Simulation summary

Formula, Space group, experiment, Functional, Bulk modulus [GPa]
Pt, Fm-3m, bulk modulus 278 GPa (compressibility), TPSS, 272
InGa2As2Sb, I-4m2, -, PET-OMat-S (machine-learned potential), 49
α-lithium antimonide, -, -, DFT (PBEsol), 28
K2PtF4, Fmmm, -, PET-OMat-S (machine-learned potential), 39
LaScP, I4/mmm, -, DFT (PBEsol), 74
LuAl3O6, R3, -, r2SCAN meta-GGA, 210
GaAlN2, P3m1, -, PET-OMat-S (machine-learned potential), 179
lead chloride, P3m1, "PbCl2 (Pnma): bulk modulus 34 GPa (powder, high-pressure XRD equation of state)", r²SCAN+rVV10, 19
Nb3Al5, Pmmm, -, PET-OMAD-S (machine-learned potential), 129
bcc vanadium, -, "bulk modulus 154 GPa (single crystal, 298 K, from single-crystal elastic constants)", SCAN, 201
Ag5Cl4Br, C2/m, -, MACE-MPA-0 (machine-learned potential), 41
CsCl-type MgLu, -, -, CHGNet 0.3.0 (machine-learned potential), 55